SnAgNi$_2$ (space group #225), +1.6% biaxial strain in the (111) plane / DFT (PBE) / lattice constant a 6.236 Å / density 9.428 g/cm³ / mean distance to the nearest neighbour 2.644 Å / shortest distance from Sn to its first shell of neighbours 2.636 Å / longest distance from Sn to its first shell of neighbours 2.721 Å / strain normal to the (111) plane -1.120 %
InS, isolated sheet, on the lattice of InSe / HSE06@PBE / electron affinity 4.64 eV
WTiO$_5$ (space group #9) / PET-MAD-S 1.6 (machine-learned potential) (remark: without LO-TO splitting) / highest zone-center phonon frequency 978 cm⁻¹
Ir6GeAs (space group R-3m) / DFT (PBEsol) / theoretical band gap 0.00 eV
TaLi$_2$SbO$_6$ (space group #148) / DFT (PBE) / lattice constant a 5.214 Å / lattice constant c 13.77 Å / density 6.343 g/cm³ / mean distance to the nearest neighbour 1.982 Å
Se (space group #12) / r2SCAN+D3(BJ) (remark: doubtful: the k-mesh, or the interpolation on it, may be too coarse) / density of states within about 0.2 eV of the Fermi level 0.115 states/eV per atom
rock-salt AlN / DFT (PBE) / shear modulus (Hill average) 215.1 GPa / Young's modulus (Hill average) 502.4 GPa / elastic constant C11 422.5 GPa / elastic constant C12 166.6 GPa / elastic constant C44 304.7 GPa [experiment: AlN (P63mc): shear modulus 131 GPa, Young's modulus 310 GPa (ceramic, 99.8% purity)]
W$_2$CoFeO$_8$ (space group #3), +1% biaxial strain in the (001) plane / DFT (PBE) / density of states within about 0.4 eV of the Fermi level 0.461 states/eV per atom / spin polarisation near the Fermi level -99.70 % / largest spin moment on one atom 3.698 μB / energy relative to the unstrained cell 1.229 meV/atom / mean in-plane stress, positive in tension 2.273 GPa
InSc$_2$N$_3$ (space group #12), +0.8% biaxial strain in the (001) plane / DFT (PBE) / longest distance from In to its first shell of neighbours 2.351 Å / strain normal to the (001) plane -0.589 %
TeI, sheet / HSE06@PBE / theoretical smallest direct gap 1.510 eV
Ru$_4$GeSi$_3$ (space group #146), +2% biaxial strain in the (0001) plane / HSE06@PBE (remark: doubtful: the step to a band edge, which was taken from another method's bands, may not hold here) / theoretical band gap 0.25 eV
Ni$_3$Pd$_3$FeV (space group #115) / SevenNet-l3i5 (machine-learned potential) / shear modulus (Hill average) 61.23 GPa / Young's modulus (Hill average) 162.8 GPa / elastic constant C11 216.2 GPa / elastic constant C12 129.0 GPa / elastic constant C13 129.7 GPa / elastic constant C33 221.7 GPa
Na3BN2 (space group P21/c), -1.6% biaxial strain in the (100) plane / PET-OMat-S (machine-learned potential) / volume 13.8 Å³ per atom [experiment: unstrained Na3BN2 (P21/c): volume 13.87 Å³/atom (diffraction)]
MoW$_3$O$_{12}$ (space group #25), +1.6% biaxial strain in the (001) plane, other dimensions held / PET-MAD-S 1.6 (machine-learned potential) / lowest optical phonon at the zone centre (negative if imaginary) -229.9 cm⁻¹
GaInSc$_2$O$_6$ (space group #164) / DFT (PBE) / bulk modulus 153 GPa
2H-SnS$_2$ (space group #164), +1% biaxial strain in the (0001) plane, other dimensions held / LDA (VWN) / theoretical smallest direct gap 1.225 eV [experiment: unstrained SnS2 (P-3m1): smallest direct gap 2.88 eV (optical measurement)]